Calculated properties

Formula; Space group; System; Functional; Remark; Result; measured
In3Ga2P2As3; Cm; -; hybrid DFT (HSE06); -; "calculated largest spacing between adjacent energy levels near the Fermi level 0.956 eV; calculated HOMO-LUMO gap 0.956 eV"; -
wurtz-kesterite Li2CoSnS4; -; neutral vacant sulfur site (site 1 of 4), 32-site supercell; hybrid DFT (HSE06); -; "calculated largest spacing between adjacent energy levels near the Fermi level 2.515 eV; calculated HOMO-LUMO gap 2.515 eV; total magnetic moment per cell 12 μB; highest spin moment of any atom 2.592 μB"; undoped Li2CoSnS4 (monoclinic, Pc): band gap = 2.42 eV
monoclinic BaThP2O8; C2/c, monoclinic; germanium substitutional on phosphorus, 1 out of 8; hybrid DFT (HSE06); -; "calculated largest spacing between adjacent energy levels near the Fermi level 5.016 eV; calculated HOMO-LUMO gap 2.248 eV; total magnetic moment per cell 1 μB; highest spin moment of any atom 0.697 μB"; -
In4GaAl3Sb8; R3m; -; hybrid DFT (HSE06); -; "calculated largest spacing between adjacent energy levels near the Fermi level 0.665 eV; calculated HOMO-LUMO gap 0.665 eV"; -
triclinic GaPO2S2; P1, triclinic; -; r2SCAN+rVV10; -; "calculated largest spacing between adjacent energy levels near the Fermi level 3.502 eV; calculated HOMO-LUMO gap 3.502 eV"; -
trigonal AlBN2; P3m1, trigonal; germanium substitutional on boron, 1 out of 9; PBE0@PBE; -; "calculated largest spacing between adjacent energy levels near the Fermi level 2.349 eV; calculated HOMO-LUMO gap 1.825 eV; total magnetic moment per cell 1 μB; highest spin moment of any atom 0.133 μB"; -
pyrite-type GeN2; -; magnesium substitutional on germanium, 25% Mg doping; hybrid DFT (HSE06); doubtful: the cells may be in different spin or electronic states, so their differences needn't come from the stated change; calculated largest spacing between adjacent energy levels near the Fermi level 1.847 eV; -
ZnSnGe2O7; C2; neutral Zn-on-Ge antisite, 33-atom cell; hybrid DFT (HSE06); -; "calculated largest spacing between adjacent energy levels near the Fermi level 1.836 eV; calculated HOMO-LUMO gap 1.836 eV; total magnetic moment per cell 2 μB; highest spin moment of any atom 0.827 μB"; -
open-framework silicon (Si24); -; -; hybrid DFT (HSE06); -; "calculated largest spacing between adjacent energy levels near the Fermi level 1.025 eV; calculated HOMO-LUMO gap 1.025 eV"; band gap = 1.3 eV (orthorhombic o-Si24 (CAS zeolite type), quasidirect, approximate)
BaW2O6; C2/m; Nb substituting for W, 1 in 8; hybrid DFT (HSE06); doubtful; calculated largest spacing between adjacent energy levels near the Fermi level 2.133 eV; -
PbSnSe2; -; neutral selenium on the lead site in a sheet, 36-site supercell; HSEsol; -; "calculated largest spacing between adjacent energy levels near the Fermi level 1.186 eV; calculated HOMO-LUMO gap 1.186 eV"; -
rhombohedral Sn3GeSi2N8; R3m, rhombohedral; -; hybrid DFT (HSE06); -; "calculated largest spacing between adjacent energy levels near the Fermi level 2.412 eV; calculated HOMO-LUMO gap 2.412 eV"; -
Hf2Sn2PtSe10; -; As substituting for Se (site 3 of 10) in a sheet, 5% As; r2SCAN+D3(BJ); -; "calculated largest spacing between adjacent energy levels near the Fermi level 0.825 eV; calculated HOMO-LUMO gap 0.000 eV"; -
triclinic RuP3; P-1, triclinic; -; vdW-DF2; -; "calculated largest spacing between adjacent energy levels near the Fermi level 1.065 eV; calculated HOMO-LUMO gap 1.065 eV"; -
InGaSTe; -; neutral vacant tellurium site in a sheet, 36-site supercell; SOGGA; -; "calculated largest spacing between adjacent energy levels near the Fermi level 0.625 eV; calculated HOMO-LUMO gap 0.625 eV"; -
orthorhombic calcium indate; Cmcm, orthorhombic; -; hybrid DFT (HSE06); -; "calculated largest spacing between adjacent energy levels near the Fermi level 3.215 eV; calculated HOMO-LUMO gap 3.215 eV"; CaIn2O4 (Pnma): band gap = 3.2 eV (powder, approximate, RuO2-loaded photocatalyst)
monoclinic TaNbO5; C2, monoclinic; -; evGW@r2SCAN; -; "calculated largest spacing between adjacent energy levels near the Fermi level 4.826 eV; calculated HOMO-LUMO gap 4.826 eV"; -
GeSiO4; I41md; neutral Si-on-Ge antisite, 48-atom cell; N12-SX; -; "calculated largest spacing between adjacent energy levels near the Fermi level 5.718 eV; calculated HOMO-LUMO gap 5.718 eV"; -
monoclinic ordered Mg0.875Zn0.125O; Cm, monoclinic; neutral vacant oxygen site (site 2 of 8), 32-site supercell; HISS; -; "calculated largest spacing between adjacent energy levels near the Fermi level 3.348 eV; calculated HOMO-LUMO gap 3.348 eV"; -
orthorhombic Ga4Al3P3As4; Imm2, orthorhombic; neutral arsenic on the phosphorus site (site 3 of 3), 28-site supercell; hybrid DFT (HSE06); -; "calculated largest spacing between adjacent energy levels near the Fermi level 1.987 eV; calculated HOMO-LUMO gap 1.987 eV"; -
trigonal Zr2Sn2PtS10; P-3m1, trigonal; -; HSE06+D3(BJ); -; "calculated largest spacing between adjacent energy levels near the Fermi level 1.324 eV; calculated HOMO-LUMO gap 1.324 eV"; -
LiAg3I4; I-42m; neutral Ag vacancy (site 1 of 2), 32-atom cell; vdW-DF3-opt1; -; "calculated largest spacing between adjacent energy levels near the Fermi level 1.913 eV; calculated HOMO-LUMO gap 0.000 eV"; -
triclinic K2MgH4Cr2O10; P-1, triclinic; vanadium substitutional on chromium, 1 out of 6; DD-r2SCANH; doubtful; calculated largest spacing between adjacent energy levels near the Fermi level 4.810 eV; -
rhombohedral CdAlSbSe; R3m, rhombohedral; gallium substitutional on aluminum, 25% Ga doping; DD-r2SCANH; doubtful: differences from other cells or methods may come from unequal k-meshes, smearings or other settings; "calculated largest spacing between adjacent energy levels near the Fermi level 1.410 eV; calculated HOMO-LUMO gap 1.410 eV"; -
rhombohedral lithium hexafluoroplumbate; R3, rhombohedral; magnesium substitutional on lithium (site 1 of 2), 1 out of 8; DFT-PBEsol; -; calculated largest spacing between adjacent energy levels near the Fermi level 3.917 eV; -
monoclinic Zn3SSe2; Cm, monoclinic; neutral sulfur on the selenium site (site 3 of 4), 36-site supercell; hybrid DFT (HSE06); -; "calculated largest spacing between adjacent energy levels near the Fermi level 2.523 eV; calculated HOMO-LUMO gap 2.523 eV"; -
LiMnO2; Fddd; Cd substituting for Li, 1 in 8; HSEsol; -; "calculated largest spacing between adjacent energy levels near the Fermi level 1.749 eV; calculated HOMO-LUMO gap 1.749 eV; total magnetic moment per cell 1 μB; highest spin moment of any atom 4.343 μB"; -
monoclinic MgZn6O7; Cm, monoclinic; gallium substitutional on zinc (site 3 of 6), 1 out of 18; vdW-DF2; -; "calculated largest spacing between adjacent energy levels near the Fermi level 1.341 eV; calculated HOMO-LUMO gap 0.000 eV"; -
beta-bismuth tantalate; -; germanium substitutional on tantalum (site 1 of 2), 1 out of 4; DFT-PBEsol; doubtful: the moment doesn't fit the electron count, so bands are partly filled on this k-mesh; "calculated largest spacing between adjacent energy levels near the Fermi level 2.768 eV; calculated HOMO-LUMO gap 0.000 eV"; undoped BiTaO4 (P-1): band gap = 3.06 eV (powder, UV-vis diffuse reflectance)
delafossite ScCuO2; R-3m, rhombohedral; cadmium substitutional on scandium, 1 out of 13; MN15; -; "calculated largest spacing between adjacent energy levels near the Fermi level 3.935 eV; total magnetic moment per cell 1 μB; highest spin moment of any atom 0.158 μB"; undoped ScCuO2 (3-layer polytype, R-3m): optical gap = 3.88 eV (powder, UV-vis absorption spectra)
orthorhombic Rb2Mg3GeP4; C222, orthorhombic; -; hybrid DFT (HSE06); -; "calculated largest spacing between adjacent energy levels near the Fermi level 1.665 eV; calculated HOMO-LUMO gap 1.665 eV"; -
scheelite-type lutetium orthovanadate; -; antimony substitutional on vanadium, 1 out of 4; DFT (r2SCAN); -; "calculated largest spacing between adjacent energy levels near the Fermi level 3.082 eV; calculated HOMO-LUMO gap 3.082 eV"; undoped LuVO4 (I41/amd): band gap = 3.76 eV (optical absorption)